ilmenite-type TaLiO3 (R-3, #148) by r2SCAN meta-GGA => mean atomic volume 11.2 Å3/atom [experimental value: TaLiO3 (R3c): volume 10.57 Å³/atom (293 K, diffraction)]
Li2Ga2TiGeO8 (P2221), interstitial H by r²SCAN, against HSE06's band edges => position of the defect's donor level below E_CBM 1.27 eV, depth of the defect's deepest level from the nearer band edge 1.27 eV, formation energy of H_i⁺ at the VBM relative to H2 gas -2.15 eV